First-principles data

Calculations on a (100) slab of Ir2PdSi2 (iridium palladium silicide) (P4/mbm) (14.0 Å thick film) with HSE06 yield a density of states within about 0.2 eV of the Fermi energy of 0.320 states/eV per atom.

Calculations on an intermetallic AuCu3(110) slab (Pmmm) (4.3 Å thick film) with PBEsol yield a surface energy σ of 1.38 J m⁻².

Calculations on Pb-site As (AsPb) (6-fold site) in minium (Pb3O4) (site fraction 1/12) with TASK yield a calculated largest gap near E_F of 1.120 eV and a calculated highest occupied to lowest unoccupied eigenvalue gap of 0.000 eV. In the lab, undoped Pb3O4 (P42/mbc) shows a band gap of 2.1 eV (powder, optical).

With rVV10, we obtain for Sn substituting for W in 2H-WS2 (P63/mmc) (1 in 8) a substitution energy E_sub of 4.97 eV.

Calculations on a (001) slab of SrPtH4 (strontium platinum hydride) (Immm) (14.0 Å thick film) with HSEsol yield an E_vac − E_CBM of 4.03 eV.

With GAM, we obtain for the (11-20) surface of Ca4Ag2ZnGa (R-3m) (12.8 Å film) a calculated band gap of 0.00 eV.

Calculations on intermetallic Ru5Co (P-3m1) with LDA yield a density of states within about 0.4 eV of the Fermi energy of 0.967 states/eV per atom, a spin polarisation of the electronic states near the Fermi level of -2.23 % and a highest spin moment of any atom of 0.895 μB.

With HISS+SOC, we obtain for a (110) slab of ZrO2 (zirconium oxide) (C2/m) (9.0 Å thick film) an E_vac − E_CBM of 2.11 eV. In experiments on ZrO2 (phase not stated), the electron affinity is 2.07 eV.

With r²SCAN+rVV10, we obtain for intermetallic Sr3Mg2In9 (C2/m) a density of states within about 0.4 eV of the Fermi energy of 0.362 states/eV per atom.

Calculations on K2Sb2STeSe2 (P1) with LDA yield a calculated band gap of 1.09 eV.

Calculations on Al-site In (InAl) (site 1 of 3) in intermetallic Pd13Al9 (P-3m1) (site fraction 1/18) with PBEsol yield a density of states within about 0.4 eV of the Fermi energy of 0.315 states/eV per atom.

Calculations on Te-site Be (BeTe) in TeO3 (R-3c) (site fraction 1/8) with optB88-vdW (remark: doubtful: it includes the strain energy of another functional's geometry) yield a substitution energy E_sub of 3.68 eV.

With r2SCAN, we obtain for VCrGe2O8 (Imm2) a bulk modulus of 250 GPa.

Calculations on an intermetallic MnCo4Ni4(100) slab (I4/mmm) (3.7 Å thick film) with r2SCAN yield a surface energy σ of 2.50 J m⁻².

Calculations on intermetallic Mn2FePtNi2 (P4mm) with PET-OMat-S (machine-learned potential) yield an E_form of -0.11 eV/atom.

Calculations on an intermetallic AuCuIn(001) slab (I4/mmm) (13.6 Å thick film) with rMS-RPBEl (remark: doubtful: it includes the strain energy of another functional's geometry) yield a surface energy σ of 0.65 J m⁻².

With r2SCAN, we obtain for the neutral H interstitial (H(i)) in SnSb3 (tin antimonide) (Pmm2) (32-atom host supercell) a density of states within about 0.4 eV of the Fermi energy of 0.373 states/eV per atom.

Calculations on P-site Se (SeP) (next to 4 B) in InB3P4 (P-4m2) (Se doping level: 25%) with LDA yield a density of states within about 0.4 eV of the Fermi energy of 0.309 states/eV per atom.

Calculations on Al substituting for Ga (next to 2 As and 2 Sb) in Ga4AsSb3 (P-4m2) (1 in 16) with r2SCAN yield a calculated largest gap near E_F of 0.385 eV and a calculated highest occupied to lowest unoccupied eigenvalue gap of 0.385 eV. In the lab, undoped GaAs0.25Sb0.75 (alloy, F-43m) shows a band gap of 0.68 eV (polycrystal, 300 K, optical).

With rVV10, we obtain for the neutral H vacancy (VH) (site 1 of 2) in ZnP2O4H4 (Pmma) (44-atom host supercell) a net spin magnetic moment per cell of 1 μB and a highest spin moment of any atom of 0.111 μB.

With LDA, we obtain for a RbBrF6(11-20) slab (R-3m) (3.9 Å thick film) an E_vac − E_CBM of 4.37 eV.

Calculations on Mn substituting for Co in Co2B (I4/mcm) (1 in 16) with PBEsol yield a lattice parameter a of 4.922 Å, a length of lattice vector c of 4.169 Å, an average nearest-neighbor distance at the 15-coordinate dopant site of 2.440 Å and a volume change per atom of 0.403 %.

Calculations on a sheet of MgMn2O8 with PBEsol+U yield an E_vac − E_CBM of 6.38 eV.

With LDA, we obtain for ordered Cs1.5Rb0.5NaAs (P3m1) (remark: doubtful: the gap is so narrow that the bands may be crossed or inverted) a calculated band gap of 0.11 eV.

With HSEsol, we obtain for the (010) surface of Pb3SnS4 (P21/m) (6.2 Å film) a calculated E_g^dir of 1.319 eV.

With r2SCAN, we obtain for BaNi2Sn2O7 (barium nickel tin oxide) (I4/mmm) (remark: not the ground state) a density of states within about 0.4 eV of the Fermi energy of 0.002 states/eV per atom and a highest spin moment of any atom of 1.685 μB.

With LDA, we obtain for S-site Te (TeS) (site 4 of 5) in ordered Hg0.25Zn0.75S0.625Se0.375 (P3m1) (site fraction 1/15) (remark: doubtful: it includes the strain energy of another functional's geometry) a substitution energy E_sub of 1.35 eV.

With GAM, we obtain for a 2D sheet of InSbSe (Pm) (layer count 2) a calculated E_g^dir of 1.116 eV.

With PBEsol, we obtain for BeHg4Te5 (Cm) a lowest optical phonon frequency at Γ (imaginary shown as negative) of 20.53 cm-1.

With r²SCAN+D3(BJ), we obtain for intermetallic BaPtBi3 (Pmn2_1) a volume per atom of 30.7 Å^3/atom.

Calculations on an intermetallic NbCo(010) slab (Pnma) (4.0 Å thick film) with HSE06 (remark: doubtful: it includes the strain energy of another functional's geometry) yield a surface energy σ of 2.59 J m⁻².

Calculations on the neutral Ag vacancy (VAg) (next to 8 Ag and 4 Cu) in intermetallic Ag4Cu (I4/mmm) (Cu-rich case, periodic cell with 25 atoms) with PBEsol yield an E_f of 1.23 eV.